Simulation summary

1. ordered AlP₀.₅Sb₀.₅ (112̄0) (P3m1), 8.2 Å thick layer: DFT (PBEsol) IP 5.14 eV
2. zinc blende HgTe (110), 11.8 Å thick layer: DFT (PBEsol) IP 4.95 eV [experimental value: HgTe (F-43m): ionisation energy = 5.5 eV (photoelectric threshold)]
3. MgO, (0001)-oriented film, roughly 11 angstroms thick: DFT (PBE) IP 5.54 eV
4. NbCo₂SbS₂ (100) (Pmn2₁), 5.4 Å thick layer: DFT (PBEsol) IP 4.52 eV
5. 3R-MoTe₂ (R3m), atomically thin sheet, 2 monolayers: PBE0@PBE (remark: doubtful) IP 5.30 eV [experimental value: MoTe2 (P63/mmc): ionisation energy = 4.9 eV ((0001) face, photoemission)]
6. ordered Si₀.₅Ge₀.₅ (112̄0) (P3m1), film thickness: 5.9 Å, termination: H: HSE06@PBE IP 5.14 eV
7. 3R-MoS2 (R3m), sheet, 2 layers: DFT (LDA) (remark: doubtful) IP 5.50 eV [experimental value: MoS2 (2H monolayer, P63/mmc): ionisation energy = 6.02 eV (monolayer, UPS)]
8. Sb4Se3Te3 (Cm), sheet, 1 layer: rev-vdW-DF2 (remark: doubtful) IP 5.36 eV
9. Bi3SbS6, sheet: DFT (LDA) (remark: doubtful) IP 6.23 eV
10. rutile GeO₂ (100), 6.7 Å thick layer: revPBE IP 8.32 eV
11. WSSe (R3m), atomically thin sheet, 2 monolayers: PBE+D3(BJ) (remark: doubtful) IP 4.25 eV
12. 4H-GaSe, atomically thin sheet, 3 monolayers: DFT (LDA) IP 5.54 eV [experimental value: GaSe (P-6m2): ionisation energy = 5.4 eV (ultraviolet photoemission in ultrahigh vacuum)]
13. GeBi2Te4 (R-3m), sheet, 2 layers: r2SCAN+rVV10 IP 5.04 eV
14. tetragonal GeS₂ (110) (I4̄2d), 7.9 Å thick layer: PBEsol+D3(BJ) IP 6.61 eV
15. ferroelectric LiNbO3 (R3c), (11-20) surface, 5.2 Å film: DFT (PBE) IP 6.33 eV
16. GeSiN₂O (100) (P2₁), 9.7 Å thick layer: r2SCAN+D3(BJ) IP 7.02 eV